Simulation summary

Within DD-RSH-CAM, the P vacancy in MgHgSn₂P₄ in I4̄, tetragonal is found to have a (+1/0) thermodynamic transition level above the valence band edge of 0.64 eV, a (+1/0) thermodynamic transition level below the conduction band edge of 0.74 eV, a (0/-1) thermodynamic transition level above the valence band edge of 0.89 eV and a (0/-1) thermodynamic transition level below the conduction band edge of 0.49 eV.
Within r²SCAN, Bi₅Ir₂O₁₂ in C2/m, monoclinic is found to have a total DOS at the Fermi energy calculated with SOC of 0.28 per eV per atom.
Sr₂CoTaO₆ in Fm3̄m, cubic was studied in GW (G0W0@r²SCAN), where its theoretical smallest direct band-gap energy Eg,dir equals 2.89 eV, its theoretical band-gap energy (incl. SOC) equals 2.86 eV and its theoretical Eg^dir (with SOC) equals 2.86 eV.
niobium(III) iodide in C2/c, monoclinic was studied in r²SCAN+rVV10, where its electron DOS effective mass equals 10 m_0, its effective density of states in the conduction band at room temperature equals 8.3e+20 per cm³, its gap to the next-higher conduction band in the same spin channel equals 0.00 eV, its hole effective mass equals 0.84 m_0, its hole DOS effective mass equals 2.8 m_0 and its VB effective density of states at room temperature equals 1.1e+20 per cm³.
Within r²SCAN with spin–orbit coupling, YFeIr in Imma, orthorhombic is found to have an Y orbital magnetic moment (spin quantization axis along a) of -0.009 μB, an Ir orbital magnetic moment (spin quantization axis along a) of 0.040 μB and an Y orbital magnetic moment (spin quantization axis along b) of -0.007 μB.
Ag2InAlSe4 in I-4 was studied in GW (G0W0@r²SCAN), where its theoretical band gap Eg equals 1.91 eV.
NiSi₃P₄ in I4̄2m, tetragonal was studied in GW (G0W0@r²SCAN), where its theoretical smallest direct band-gap energy Eg,dir equals 0.88 eV.
The Mössbauer signal from 197Au nuclei in AgAu₂GeSe₄ in I222, orthorhombic was studied in r²SCAN+rVV10, where its quadrupole splitting ΔEQ of Au equals -3.88 mm/s, its Au-site Vzz equals -36.6 ×10²¹ V/m² and its EFG asymmetry (Au) equals 0.01.
Within r²SCAN with spin–orbit coupling, Sc6FeTe2 in P-62m is found to have an orbital magnetic moment of iron with spins along c of 0.048 μB and a Fe orbital magnetic moment (spin quantization axis along a) of 0.042 μB.
Imm2 Cu2GeTe3(010) on I4mm Pb2ZrTiO6(100) [perovskite (110)] was studied in r²SCAN+rVV10 (remark: this method failed a lab check: work of separation), where its work per unit area to separate the interface into two free surfaces equals 0.36 J/m².
Within G0W0@PBE, K₂Ce(PO₄)₂ in I4₁/amd, tetragonal (at the r²SCAN equilibrium geometry) is found to have a theoretical band gap Eg of 3.90 eV. As measured, K2Ce(PO4)2 (P21/c) has a band gap of 2.46 eV (optical absorption).
The 197Au Mössbauer spectrum of Mg2Ag2Au in C2/m was studied in r²SCAN, where its quadrupole splitting ΔEQ of Au equals -1.28 mm/s, its Au-site Vzz equals -11.6 ×10²¹ V/m² and its EFG asymmetry (Au) equals 0.49.